- alpha-NaFeO2-type BiKSe2: r2SCAN+rVV10 formation energy -0.93 eV/atom
- Sc2Te2Se in C2/m: r2SCAN+rVV10 density 5.15 g/cm³, energy above competing phases 55 meV/atom, cohesive energy 4.79 eV/atom
- C5Fe2GaTi5 in No. 123: PBEsol bulk modulus 224 GPa
- V7Co5H10 in P4/mmm: r2SCAN magnetic moment 0.47 μB/atom
- LiGaS2 in Pna21, (010) surface, another cut: r2SCAN surface energy 0.54 J/m2
- NiO18V11 in No. 1: HSE06 formation energy -2.66 eV/atom
- TiS2 in Pnma: r2SCAN volume 20.8 Å³/atom [expt.: TiS2 (C2/m): volume 39.12 Å³/atom (diffraction)]
- BCuS2 in No. 26: r2SCAN magnetic moment 0.00 μB/atom
- Mn2MoO6 in Cm: r2SCAN+U net moment per magnetic atom with spins free to turn 4.00 μB
- CoCuInO4 in No. 8: r2SCAN+U formation energy -1.31 eV/atom
- FeIr5 in No. 65: r2SCAN bulk modulus 326 GPa
- Co3Ga2 in No. 123: r2SCAN+DMFT at 600 K with a fixed double counting magnetic ions' share of the states at the poorer edge of the gap by DMFT, taken as 0 if there is no gap or a wide band sets it 0.00 %